Simulation summary

When YbP (Fm-3m) is measured, the C11 is 270.3 GPa (NaCl structure, single crystal, Brillouin scattering) and the C12 is 150.4 GPa (NaCl structure, single crystal, Brillouin scattering).
Q: What does vdW-DF3-opt2 give for YbP (space group Fm3̄m)?
A: The orientation-averaged shear modulus G is 42.2 GPa, the isotropic Young's modulus is 106 GPa, the Poisson's ratio (polycrystalline average) is 0.251, the C11 is 183 GPa, the C12 is 14.5 GPa and the C13 is 14.5 GPa.

Task: estimate the r2SCAN+rVV10, corrected for spin-orbit coupling result for Ba₂V₂Te₂O₁₁ (space group P2₁/m).
Answer: computed energy gap 3.50 eV

In the lab, TaCl5 (C2/m) shows a formation enthalpy of -859 kJ/mol (monoclinic, 298 K).
Task: estimate the DFT (PBEsol) result for TaCl₅ (space group C2/m).
Answer: formation enthalpy -1.40 eV/atom

Q: What does rVV10 give for chalcopyrite ZnSiP₂ (space group I4̄2d)?
A: The volume per atom is 19.5 Å³/atom.

Task: estimate the optB88-vdW result for K2Cd(CN)4 (space group Fd-3m).
Answer: formation enthalpy -0.14 eV/atom

In experiments on Gd2O3 (Ia-3), the formation enthalpy is -434 kcal/mol (298 K).
Q: What does PBE0 give for C-type Gd₂O₃?
A: The formation enthalpy is -3.58 eV/atom.

In experiments on HoB2 (P6/mmm), a = 3.273 Å (AlB2 type).
Q: What does AM05 give for HoB2 (space group P6/mmm)?
A: The cell parameter a is 3.255 Å and the c is 3.790 Å.

Task: estimate the r2SCANh result for Ti2GaN (space group P63/mmc).
Answer: volume per atom 12.8 Å³/atom

In the lab, GeO2 (P42/mnm) shows a bulk modulus of 258 GPa (rutile, K' fixed at 7).
Task: estimate the BLYP, Reuss's bound, as under hydrostatic pressure result for rutile GeO₂.
Answer: incompressibility 169 GPa

Measurements on HfMo2 (Fd-3m) find a formation enthalpy of -19.2 kJ/mol (powder, high-temperature direct synthesis calorimetry).
Q: What does r2SCAN0 give for MgCu2-type HfMo₂?
A: The formation enthalpy is -0.16 eV/atom.

As measured, ErPt3 (Pm-3m) has a volume of 16.63 Å³/atom (diffraction).
Q: What does RPBE give for L12 ErPt₃?
A: The volume per atom is 17.6 Å³/atom.

Measurements on NiSe2 (Pa-3) find a formation enthalpy of -115.5 kJ/mol (298.15 K, direct reaction calorimetry).
Task: estimate the PBE0 result for pyrite-type NiSe2 (space group Pa-3).
Answer: formation enthalpy -0.55 eV/atom

Task: estimate the r2SCAN+rVV10 with independent particles and HSE06's gap, where absorption reaches 1 per μm result for RbInS₂ (space group C2/c) (at the r2SCAN+rVV10 geometry).
Answer: computed opt. band gap 3.31 eV

As measured, TbScO3 (Pnma) has a = 5.723 Å (Pbnm b, on the paper's own axes).
Q: What does DFT-LDA give for TbScO3 (space group Pnma)?
A: The cell parameter a is 5.656 Å, the b-axis lattice constant is 7.780 Å and the c is 5.356 Å.

Q: What does G0W0@HSE06 give for CsTmZnTe₃ (space group Cmcm) (at the r2SCAN+rVV10 geometry) (remark: 4f levels left out)?
A: The computed minimum direct energy gap is 2.85 eV.

In the lab, ZrB2 (P6/mmm) shows a bulk modulus of 215 GPa (AlB2 type).
Q: What does B3LYP give for AlB2-type ZrB₂?
A: The incompressibility is 238 GPa.

Experiment gives TiB (Pnma) a volume of 10.67 Å³/atom (diffraction).
Q: What does rev-vdW-DF2 give for TiB (space group Pnma)?
A: The volume per atom is 10.5 Å³/atom.

When Bi (R-3m) is measured, a = 4.55, c = 11.86 Å (trigonal).
Q: What does optB88-vdW give for rhombohedral Bi (space group R-3m)?
A: The cell parameter a is 4.587 Å and the c is 12.017 Å.

As measured, Ga2SnGeS6 (Fdd2) has a volume of 23.79 Å³/atom (298 K, diffraction).
Task: estimate the HSE06 hybrid DFT result for Ga₂SnGeS₆ (space group Fdd2).
Answer: volume per atom 24.8 Å³/atom

Q: What does r2SCAN+D4 give for TiAu₂ (space group I4/mmm)?
A: The Ti spin moment is 0.63 μ_B.

Q: What does rev-vdW-DF2 give for Nb₂SnC MAX phase?
A: The volume per atom is 15.8 Å³/atom.

Task: estimate the DD-RSH-CAM with spin-orbit coupling result for Ba2BiInSe5 (space group Cmc21) (on the r2SCAN+rVV10 structure).
Answer: computed minimum direct energy gap 2.22 eV

Q: What does PBE0 give for danburite (CaSi₂B₂O₈)?
A: The high-frequency dielectric constant ε_∞ is 2.62.

Q: What does optB86b-vdW give for titanite-type CaSi2O5 (space group C2/c)?
A: The C33 is 357 GPa, the C44 is 21.2 GPa and the C66 is 88.4 GPa.